{"formula": "Hg₃Cd₃Se₂Te₄", "sg": "P3m1, No. 156", "xc": "PET-MAD-S 1.6 (machine-learned potential)", "bulk modulus [GPa]": 41}
{"formula": "CoAl", "sg": "R-3m", "case": "spins alternating (11-20) planes", "xc": "PBE", "net magnetic moment μ [μB/atom]": 0.00}
{"formula": "chromium(III) vanadate-III", "case": "-0.5% strain applied along the [001] axis", "experiment": "unstrained CrVO4 (CrVO4 type, Cmcm): ordered moment = 2.1 μB (for Cr, neutron diffraction)", "xc": "SCAN", "maximum atom-resolved spin moment [μB]": 2.763}
{"formula": "In4P3As", "sg": "Cm", "xc": "SevenNet-0 (machine-learned potential)", "isotropic shear modulus μ (Hill approximation) [GPa]": 25.85, "Young's modulus (Voigt–Reuss–Hill average) [GPa]": 66.90}
{"formula": "strontium titanium tin oxide (Sr₂TiSnO₆)", "sg": "Pmm2, No. 25", "case": "constrained to the Ba₂TiSnO₆ lattice", "xc": "PBEsol", "mean nearest-neighbour (NN) spacing [Å]": 2.099, "⟨dNN⟩ (Sr site, 12-fold coordination) [Å]": 2.876}
{"formula": "layered lithium niobite", "case": "under biaxial strain of +1% in the (0001) plane", "experiment": "unstrained LiNbO2 (P63/mmc): a = 2.921, c = 10.459 Å (diffraction)", "xc": "PBE", "a-axis lattice constant [Å]": 2.948, "cell parameter along the c axis [Å]": 10.49, "volumetric mass density [g/cm^3]": 5.545, "mean nearest-neighbour (NN) spacing [Å]": 2.146, "shortest center-to-vertex distance in the O coordination polyhedron [Å]": 2.143, "longest O bond length in the first coordination shell [Å]": 2.155}
{"formula": "hafnium niobium nitride (HfNb₂N₃)", "sg": "P4/mmm, No. 123", "xc": "SCAN", "near-Fermi-level density of states (DOS, window half-width ≈ 0.4 eV) [states/eV per atom]": 0.439}
{"formula": "ilmenite NiTiO3", "sg": "R-3", "case": "+2.4% biaxial strain in the (0001) plane", "experiment": "unstrained NiTiO3 (R-3): volume = 10.08 Å³/atom (diffraction)", "xc": "rigid-ion Morse (force field)", "cell volume per atom [Å^3/atom]": 10.7}
{"formula": "Hf-Pt compound Hf₃Pt", "sg": "P6₃/mmc, No. 194", "case": "P = 10 GPa", "xc": "PBE", "near-Fermi-level density of states (DOS, window half-width ≈ 0.2 eV) [states/eV per atom]": 0.946}
{"formula": "hafnium vanadium aluminum carbide (Hf₃V₃Al₆C₁₀)", "sg": "P3̄m1, No. 164", "xc": "SevenNet-l3i5 (machine-learned potential)", "isotropic shear modulus μ (Hill approximation) [GPa]": 122.2, "Young's modulus (Voigt–Reuss–Hill average) [GPa]": 304.3, "elastic stiffness constant C11 [GPa]": 359.6, "elastic stiffness constant C12 [GPa]": 136.3, "elastic stiffness constant C13 [GPa]": 110.8, "elastic stiffness constant C33 [GPa]": 353.4}
{"formula": "GaB3N3As", "sg": "Pmm2", "xc": "PBE0@PBE", "computed smallest direct gap [eV]": 2.296}
{"formula": "FeBiO₂S", "sg": "P4mm, No. 99", "case": "+1.5% strain applied along the [110] axis", "xc": "PBE", "maximum atom-resolved spin moment [μB]": 3.402, "strain energy [meV/atom]": 1.934, "stress along the uniaxial loading direction (positive for tension) [GPa]": 2.487}
{"formula": "SnGeTe₂", "case": "atomically thin sheet, +2% equibiaxial in-plane strain", "xc": "PBEsol", "computed Eg [eV]": 0.86}
{"formula": "zirconium titanium selenide (ZrTiSe₄)", "sg": "P4̄m2, No. 115", "case": "P = 0.5 GPa", "xc": "PBE", "remark": "doubtful: so small a gap may close between the k-points", "computed Eg [eV]": 0.02}
{"formula": "scandium yttrium aluminum nitride (Sc₂Y₂AlN₅)", "sg": "C2/m, No. 12", "xc": "r2SCAN", "electron band mass [m₀]": 0.28}
{"formula": "pyrochlore yttrium digermanate", "case": "+2.4% uniaxial deformation along [111], cell otherwise fixed", "xc": "r2SCAN", "hole conductivity effective mass (directional harmonic mean) [m₀]": 1.633, "strain energy [meV/atom]": 6.563, "stress along the uniaxial loading direction (positive for tension) [GPa]": 8.166}
{"formula": "PbSiSe₃", "sg": "R3m, No. 160", "case": "under biaxial strain of +1.6% in the (0001) plane", "xc": "LDA", "near-Fermi-level density of states (DOS, window half-width ≈ 0.2 eV) [states/eV per atom]": 0.283}
{"formula": "CdGeNAs", "sg": "P3m1", "xc": "PBE", "a-axis lattice constant [Å]": 3.802, "cell parameter along the c axis [Å]": 6.421, "volumetric mass density [g/cm^3]": 5.661, "mean nearest-neighbour (NN) spacing [Å]": 2.115, "shortest center-to-vertex distance in the Cd coordination polyhedron [Å]": 2.286, "longest Cd bond length in the first coordination shell [Å]": 2.286}
{"formula": "tin oxide (Sn₆O)", "sg": "P3̄1c, No. 163", "xc": "GFN1-xTB (tight binding)", "cell volume per atom [Å^3/atom]": 17.9}
{"formula": "palladium diphosphide", "sg": "C2/c, No. 15", "case": "under biaxial strain of +0.5% in the (001) plane", "xc": "PBEsol", "longest Pd bond length in the first coordination shell [Å]": 2.335, "(001) out-of-plane strain [%]": -0.483}
{"formula": "tungsten molybdenum oxide (W₂MoO₉)", "sg": "Cmmm, No. 65", "case": "-2% strain applied along the [100] axis", "xc": "PBE", "remark": "doubtful", "strain energy [meV/atom]": 7.123}
{"formula": "Ga3AlN4", "sg": "P3m1", "case": "+3% biaxial strain in the (0001) plane", "xc": "GFN1-xTB (tight binding)", "remark": "without LO-TO splitting", "highest Γ-point phonon frequency [cm⁻¹]": 510}
{"formula": "ZrTiGe2Si2", "sg": "C2", "case": "+3% biaxial strain in the (001) plane", "xc": "r2SCAN", "a-axis lattice constant [Å]": 5.205, "unit-cell edge length b [Å]": 8.925, "cell parameter along the c axis [Å]": 5.095, "volumetric mass density [g/cm^3]": 5.547, "mean nearest-neighbour (NN) spacing [Å]": 2.644, "shortest center-to-vertex distance in the Si coordination polyhedron [Å]": 2.632}
{"formula": "Mo₄S₅Se₃", "sg": "Pm, No. 6", "case": "Pm site ordering, fraction of unlike pairs = 55%", "xc": "rVV10", "remark": "doubtful: it includes the strain energy of another functional's geometry", "ΔHf [eV per atom]": -0.79}
{"formula": "Pb2RuNbO6", "sg": "P4/mmm", "xc": "SevenNet-0 (machine-learned potential)", "lowest Γ-point phonon frequency excluding acoustic modes (imaginary reported as negative) [cm⁻¹]": -118.2}
{"formula": "PbSiS4", "sg": "I-4", "xc": "PET-OMat-S (machine-learned potential)", "remark": "doubtful: it relaxed to a cell whose proportions differ from the given one's by over 8%", "ΔHf [eV per atom]": -0.33}
{"formula": "SnSSe", "sg": "P6̄m2, No. 187", "xc": "PBE+D3(BJ)", "near-Fermi-level density of states (DOS, window half-width ≈ 0.2 eV) [states/eV per atom]": 0.418}
{"formula": "SnGe₄SiN₈", "sg": "R3m, No. 160", "xc": "PBEsol", "computed Eg [eV]": 1.93}
{"formula": "Mn₂Zn₂SeTe₃", "sg": "P3m1, No. 156", "xc": "SevenNet-l3i5 (machine-learned potential)", "cell volume per atom [Å^3/atom]": 23.2}
{"formula": "Ag-Cu-Ga-Sn compound Ag₅CuGaSn", "sg": "Pmm2, No. 25", "case": "+1.5% strain applied along the [100] axis", "xc": "CHGNet 0.3.0 (machine-learned potential)", "cell volume per atom [Å^3/atom]": 17.8}
{"formula": "CdZnSSe", "sg": "P3m1", "xc": "PBE", "remark": "without LO-TO splitting", "highest Γ-point phonon frequency [cm⁻¹]": 304}
{"formula": "lanthanum silver tantalum oxide (LaAgTa₂O₇)", "sg": "I4̄m2, No. 119", "case": "-3% uniaxial deformation along [110], cell otherwise fixed", "xc": "optB88-vdW", "electron band mass [m₀]": 0.51}